HSE06 fit to orders run on CaMnBeP₂ (P2₁/m, no. 11), transition: Néel finished: Weiss temperature θ from exchange constants fitted to HSE06 spin-configuration energies = -1512 K
r²SCAN run on ScNb₃C₃ (Pm-3m, no. 221) finished: crystal density = 6.65 g/cm^3, crystal binding energy relative to isolated atoms = 7.09 eV/atom, electronic DOS g(EF) = 0.931 per eV per atom
derived from r²SCAN and from diffusion Monte Carlo on cohesion (with LDA's fixed nodes) run on B4C (Cm) finished: E_coh/V (DMC) = 0.899 eV/Å³
r²SCAN+rVV10 run on InSb (P-3m1, no. 164) finished: crystal density = 5.61 g/cm^3, E_compound − E_competing phases = 54 meV atom⁻¹, crystal binding energy relative to isolated atoms = 2.87 eV/atom, electronic DOS g(EF) = 0.03 per eV per atom [observed: InSb (F-43m): density 5.76 g/cm³ (solid at its melting point), cohesive energy 128 kcal/mol (four-coordinate structure)]
HSE06 run on AlBO₃ (C2/m, no. 12) finished: calculated electronic band gap = 8.04 eV
r²SCAN run on Ca2YP (P3m1) finished: highest magnetic moment on any atom = 0.06 Bohr magnetons, magnetisation μ0M = 0.01 T, magnitude of the spin polarization at the Fermi level = 35 %
r²SCAN run on BaCu₃NbO₅ (Pc, no. 7) finished: V/N = 14.7 A^3/atom
r²SCAN+rVV10 run on CsRb₂TlAt₄(01-18) surface (R-3m, no. 166) finished: ionisation energy = 5.00 eV
r²SCAN run on Ca3CSe (P3m1) finished: net magnetic moment μ = 0.00 μB per atom
r²SCAN run on FeVO₃ (Pna2₁, no. 33) finished: highest magnetic moment on any atom = 3.55 Bohr magnetons, magnetisation μ0M = 0.00 T, E(lowest non-FM order) − E(FM) = -145 meV per magnetic atom [observed: FeVO3 (phase not stated): saturation moment per atom 0.03 μB (4.2 K, at 11 kG, weak net moment, vibrating coil magnetometer)]
r²SCAN run on β-KSiH₃ finished: V/N = 15.8 A^3/atom [observed: volume 16.26 Å³/atom (diffraction)]
r²SCAN run on Li₂Ca₂NdLuF₁₂(10-11) surface (P3, no. 143) finished: surface energy = 0.76 J/m^2
r²SCAN+D4 run on BiSe₃ (P-31m, no. 162) finished: crystal density = 5.29 g/cm^3, E_compound − E_competing phases = 211 meV atom⁻¹, electronic DOS g(EF) = 0.09 per eV per atom
r²SCAN run on L21 Mn₂TiSi finished: highest magnetic moment on any atom = 1.33 Bohr magnetons, magnetisation μ0M = 0.49 T, magnitude of the spin polarization at the Fermi level = 100 %
r²SCAN run on IrCuSi₂ (P2₁, no. 4) finished: crystal density = 9.74 g/cm^3, E_compound − E_competing phases = 228 meV atom⁻¹, crystal binding energy relative to isolated atoms = 5.33 eV/atom, electronic DOS g(EF) = 0.07 per eV per atom
r²SCAN run on FeRu₄Si (P-6m2, no. 187) finished: bulk modulus K = 260 GPa
r²SCAN run on BaSrCa2Si2 (Pmn21), (120) surface finished: surface energy = 0.75 J/m^2
r²SCAN run on CsCl-type MgAu finished: bulk modulus K = 93 GPa
r²SCAN run on Mn2CN (P-6m2) finished: highest magnetic moment on any atom = 2.39 Bohr magnetons, magnetisation μ0M = 0.00 T, magnitude of the spin polarization at the Fermi level = 0.00 %, E(lowest non-FM order) − E(FM) = -163 meV per magnetic atom
r²SCAN+rVV10 run on SeO₂ (Cmce, no. 64), non-spin-polarized finished: bulk modulus K = 23 GPa
r²SCAN run on Sr₄Be₄Si₁₉ (I-43m, no. 217) finished: V/N = 18.7 A^3/atom
r²SCAN+rVV10 run on LaSnSbO₆ (Pna2₁, no. 33) finished: V/N = 13.1 A^3/atom
r²SCAN run on TlPr2MnTe5 (Pmmn) finished: V/N = 33.1 A^3/atom
r²SCAN run on LiBa₃RuNb₄O₁₅ (Cm, no. 8) finished: G-modulus = 58 GPa, elastic modulus = 149 GPa